Benchmark for cubic ZrOS

### Volume
| source | value | notes |
|---|---|---|
| DFT (LDA) | 14.93 Å³/atom | calculated |
| SCAN | 15.57 Å³/atom | calculated |
| r2SCANh | 15.54 Å³/atom | calculated |
| PET-MAD-S 1.6 (machine-learned potential) | 15.63 Å³/atom | calculated |
| DFT-PBEsol | 15.27 Å³/atom | calculated |
| SevenNet-l3i5 (machine-learned potential) | 15.99 Å³/atom | calculated |
| CHGNet 0.3.0 (machine-learned potential) | 16.05 Å³/atom | calculated |
| DFT-r2SCAN | 15.62 Å³/atom | calculated |
| rev-vdW-DF2 | 15.54 Å³/atom | calculated |
| DFT-PBE | 15.79 Å³/atom | calculated |
| MACE-MPA-0 (machine-learned potential) | 15.65 Å³/atom | calculated |
| DFT-HSE06 | 15.44 Å³/atom | calculated |
| r2SCAN+rVV10 | 15.48 Å³/atom | calculated |
| SevenNet-0+D3(BJ) (machine-learned potential) | 15.6 Å³/atom | calculated |
| experiment | 15.40 Å³/atom | diffraction |

### Lattice constant a
| source | value | notes |
|---|---|---|
| DFT-PBE | 5.744 Å | calculated |
| DFT (LDA) | 5.637 Å | calculated |
| DFT-PBEsol | 5.68 Å | calculated |
| experiment | 5.7 Å | cubic |

### Density
| source | value | notes |
|---|---|---|
| rev-vdW-DF2 | 4.96 g/cm³ | calculated |
| DFT-r2SCAN | 4.94 g/cm³ | calculated |
| r2SCANh | 4.96 g/cm³ | calculated |
| DFT-PBEsol | 5.049 g/cm³ | calculated |
| DFT-PBE | 4.88 g/cm³ | calculated |
| r2SCAN+rVV10 | 4.98 g/cm³ | calculated |
| DFT-HSE06 | 4.99 g/cm³ | calculated |
| DFT (LDA) | 5.164 g/cm³ | calculated |
| experiment | 4.87 g/cm³ | cubic |